Simulation summary

| Crystal | Space group | Case | Method | Remark | Result | observed |
|---|---|---|---|---|---|---|
| TiMnRhCo (1 1 0) surface | F-43m | 4.2 Å film | r²SCAN | doubtful: it includes the strain energy of another functional's geometry | surface energy per unit area 2.25 J m⁻² | - |
| Hf3S2SeTe3 | R3 | - | r2SCAN+D3(BJ) | - | mean atomic volume 27.1 Å3/atom | - |
| Ga4NP2As | Pmm2 | point defect S_As, 1 in 4 | MS2 | - | calculated width of the largest electronic gap close to E_F 0.434 eV; calculated energy gap between occupied and unoccupied states 0.000 eV | - |
| triclinic BiTaO4 | - | - | HSE06 | - | calculated width of the largest electronic gap close to E_F 4.195 eV; calculated energy gap between occupied and unoccupied states 4.195 eV | band gap 3.06 eV (powder, UV-vis diffuse reflectance) |